Calculated properties

[DFT-PBEsol] RbC8 (space group P6/mmm), -1.5% biaxial strain in the (0001) plane (remark: doubtful): density of states within about 0.2 eV of the Fermi level = 0.233 states/eV per atom
[DFT-r2SCAN] rhombohedral In2GaAlSe6 (space group #146), uniaxially strained by +3% along [0001]: volume = 23.7 Å³ per atom
[DFT (LDA)] trigonal Ge2Ga2S5 (space group #164) (remark: without LO-TO splitting): highest zone-center phonon = 325 cm⁻¹
[DFT-PBE] tetragonal ZrTiO4 (space group #115): calculated smallest direct gap = 2.474 eV; vs measured: ZrTiO4 (alloy, Pbcn): band gap 3.65 eV (diffuse reflectance at room temperature)
[MACE-MPA-0 (machine-learned potential)] rhombohedral LaCrO3, uniaxially strained by -0.75% along [0001]: volume = 12.2 Å³ per atom; vs measured: unstrained LaCrO3 (R-3c): volume 11.79 Å³/atom (diffraction)
[DFT-PBEsol] NbP (space group F-43m): density of states within about 0.2 eV of the Fermi level = 1.010 states/eV per atom, mean Fermi velocity = 3.024 10⁵ m/s, energy relative to the I41md structure = 1083 meV/atom
[MACE-MPA-0 (machine-learned potential)] orthorhombic PdPtS2 (space group #25): formation energy = -0.43 eV per atom
[DFT-PBE] rhombohedral MgCdTe2 (space group #160): calculated band gap = 1.38 eV
[RPBE] orthorhombic Rb2Ca2Cl5Br (space group #65) (remark: doubtful): hole mass (harmonic mean over directions) = 1.700 m_e
[DFT (LDA)] monoclinic Cd4HgZnSe6 (space group #8), at 4 GPa: volume = 25.0 Å³ per atom
[DFT-PBE] monoclinic InGaAl2O6 (space group #8): formation energy = -2.26 eV per atom
[PET-MAD-S 1.6 (machine-learned potential)] rhombohedral NaBiS2 (space group #166), (0001) biaxial strain, ε = +0.8%: volume = 24.2 Å³ per atom
[GFN1-xTB (tight binding)] BP (space group P63/mmc), -0.5% uniaxial strain along [1-100]: volume = 15.7 Å³ per atom; vs measured: unstrained BP (F-43m): volume 11.68 Å³/atom (diffraction)
[GW (G₀W₀@PBE)] zinc-blende InP (space group #216): calculated band gap = 1.19 eV; vs measured: band gap 1.34 eV (298 K)
[DFT-r2SCAN] trigonal Pb6C5Ge (space group #156): density of states within about 0.4 eV of the Fermi level = 0.160 states/eV per atom
[DFT-r2SCAN] hexagonal BaAu2 (space group #191): volume = 28.8 Å³ per atom; vs measured: volume 27.44 Å³/atom (diffraction)
[PET-OMAD-S+D3(BJ) (machine-learned potential)] trigonal MgZn3O4 (space group #156), (0001) biaxial strain, ε = -1.2%: volume = 11.5 Å³ per atom
[Stillinger-Weber (force field)] monoclinic Cd4S2SeTe (space group #8), (001) biaxial strain, ε = -2%: volume = 26.9 Å³ per atom
[SCAN] tetragonal CdMg4O5 (space group #119), (001) biaxial strain, ε = -1.6%: electron effective mass = 0.41 electron masses
[DFT (LDA)] Mg2Cd (space group Fm-3m): volume = 24.3 Å³ per atom
[DFT-PBE] orthorhombic CuGeO2 (space group #36), (001) biaxial strain, ε = -1%: longest distance from Cu to its first shell of neighbours = 2.040 Å, strain normal to the (001) plane = 0.490 %
[MACE-MPA-0 (machine-learned potential)] NaTl-type LiGa: volume = 15.2 Å³ per atom; vs measured: volume 14.67 Å³/atom (diffraction)
[GLLB-SC] rhombohedral Zn2STe (space group #160), biaxially strained by +1.6% in the (0001) plane, cell otherwise fixed: hole mass (harmonic mean over directions) = 0.250 m_e
[DFT-r2SCAN] trigonal MgCdZnTe3 (space group #156), (0001) biaxial strain, ε = +1%: electron effective mass = 0.14 electron masses
[DFT-PBEsol] CePd2Ga2 (space group P4/nmm), -1.5% biaxial strain in the (110) plane: spin polarisation near the Fermi level = 46.39 %, largest spin moment on one atom = 0.583 μB, energy relative to the unstrained cell = 1.363 meV/atom, mean in-plane stress, positive in tension = -0.574 GPa
[PW91] WC-type MoP: density of states within about 0.2 eV of the Fermi level = 0.413 states/eV per atom, mean Fermi velocity = 5.925 10⁵ m/s
[PET-OMAD-S (machine-learned potential)] LiInO2 (space group I41/amd), +2.4% biaxial strain in the (001) plane: energy relative to the unstrained cell = 8.221 meV/atom, mean in-plane stress, positive in tension = 4.696 GPa
[DFT-PBEsol] tetragonal Ca2MoFeSi2 (space group #115), at 6 GPa: change in volume = -7.472 %
[DFT-PBEsol] V3N5 (space group Cmcm): volume = 10.3 Å³ per atom
[DFT-PBE] zinc-blende GaP, (001) biaxial strain, ε = -2% (remark: without LO-TO splitting): highest zone-center phonon = 355 cm⁻¹; vs measured: unstrained GaP (zincblende, F-43m): highest zone-centre phonon 365 cm⁻¹ (quoted experimental phonon frequency)
[DFT (LDA)] hexagonal MoSSe (space group #187), (0001) biaxial strain, ε = -1.5%: volume = 17.8 Å³ per atom
[DFT-PBEsol] monoclinic Co2Ag3Cu (space group #10), at 1.5 GPa: magnetic moment = 0.56 μB per atom